DFT results

crystal; symmetry; case; theory; atomic volume [A^3/atom]; expt.
AsGa₃S₃; Cm; -; r2SCAN+rVV10; 22.1; -
Cl₅CuTe; C2; -; r2SCAN+U+rVV10; 25.1; -
IrLi₂; P6/mmm; -; r2SCAN+rVV10; 13.1; -
Na3In5F12; Im-3; -; r2SCAN+rVV10; 15.4; -
BiLi₂S₄Sb; R3̄m; -; r2SCAN+rVV10; 20.7; -
AsCa₂I; R3̄m; -; r2SCAN+rVV10; 30.4; volume = 31.10 Å³/atom (diffraction)
CaMnS₄Si; Ama2; -; r2SCAN; 21.9; -
Al₂Ba₃O₅Te; P2₁3; -; r2SCAN; 21.7; -
N₂ScTi; P4/mmm; -; r2SCAN; 10.4; -
AsBiF₅Pb₂Tl; R3m; spin-restricted; rev-vdW-DF2; 21.9; -
Tl2MgNiAl10F36; P-1; -; r2SCAN; 12.2; -
ordered Mg₀.₇₅Cd₀.₂₅Po; P4̄3m; -; r2SCAN+rVV10; 36.7; -